DFT results

HISS predicts that the CoRhF₆(112̄0) surface in No. 148 (5.0 Å film) (remark: doubtful: this k-mesh is coarse for a metal) has a VBM depth below vacuum of 10.18 eV.
DFT (r2SCAN) gives the (010) surface of In5N2P3 in Cm (3.9 Å film) a VBM depth below vacuum of 5.64 eV.
r2SCAN+D3(BJ) gives a sheet of ScTaO4 in P2/m (1 layer) a VBM depth below vacuum of 8.35 eV.
DFT (LDA) predicts that the CaZn₂P₂(101̄1) surface in No. 164 (6.1 Å film) has a VBM depth below vacuum of 5.04 eV. As measured, CaZn2P2 (P-3m1) has an ionisation energy of 5 eV (powder, photoelectron yield spectroscopy).
DFT-PBEsol gives the (100) surface of Sr2MgSb2 in Cmc21 (4.7 Å film) a VBM depth below vacuum of 3.74 eV.
DFT-PBEsol predicts that the InGaBi₂(110) surface in No. 122 (4.6 Å film) has a VBM depth below vacuum of 4.42 eV.
r2SCAN+D4 predicts that the Rb₂Cd₂OSe₂(010) surface in No. 12 (4.3 Å film) has a VBM depth below vacuum of 3.10 eV.
SCAN+rVV10 predicts that the MgAg₂SiSSe₃(010) surface in No. 8 (16.2 Å film) has a VBM depth below vacuum of 5.93 eV.
r2SCAN+D3(BJ)-ATM gives the InGaF₆(112̄0) surface in No. 148 (5.2 Å film) a VBM depth below vacuum of 10.21 eV.
hybrid DFT (HSE06) predicts that the HfSnS₃Se(110) surface in No. 44 (10.4 Å film) has a VBM depth below vacuum of 6.61 eV.
DFT (r2SCAN) predicts that the HgSnS(112̄0) surface in No. 156 (7.9 Å film) has a VBM depth below vacuum of 5.03 eV.
DFT (r2SCAN) gives the PbAl₂ZrO₆(101̄0) surface in No. 164 (6.0 Å film) a VBM depth below vacuum of 5.40 eV.
hybrid DFT (HSE06) gives the K₂IrCl₂Br₄(001) surface in No. 12 (11.7 Å film) a VBM depth below vacuum of 6.79 eV.
hybrid DFT (HSE06) predicts that the Cs₂SrZn₂S₄(010) surface in No. 12 (8.1 Å film) has a VBM depth below vacuum of 4.79 eV.
DFT (r2SCAN) predicts that the KAuSe(010) surface in No. 63 (4.1 Å film) has a VBM depth below vacuum of 3.99 eV.
DFT (LDA) gives an isolated sheet of HfSnPtS₆ in No. 149 (2 layers) a VBM depth below vacuum of 6.69 eV.
DFT-PBEsol predicts that the Ca₂CdAsSb(100) surface in No. 36 (4.4 Å film) has a VBM depth below vacuum of 3.73 eV.
MS2 gives the Ag₂ClBr(110) surface in No. 122 (8.5 Å film) a VBM depth below vacuum of 6.55 eV.
DFT-PBEsol gives the (11-20) surface of CrCdO6I in P312 (10.2 Å film) (remark: not the ground state) a VBM depth below vacuum of 5.38 eV.
TASK predicts that the Y₂Se₃(0001) surface in No. 167 (9.6 Å film) has a VBM depth below vacuum of 7.20 eV.
DFT-PBEsol gives the Pb₃CdSnS₅(112̄0) surface in No. 160 (4.1 Å film) a VBM depth below vacuum of 5.01 eV.
HSEsol gives a sheet of SnPtO4 a VBM depth below vacuum of 8.62 eV.
HSE03 gives the Ba₂CdB₂O₆(100) surface in No. 12 (4.2 Å film) a VBM depth below vacuum of 4.57 eV.
hybrid DFT (HSE06) predicts that the Al₃BNP₃(010) surface in No. 8 (7.0 Å film) has a VBM depth below vacuum of 5.88 eV.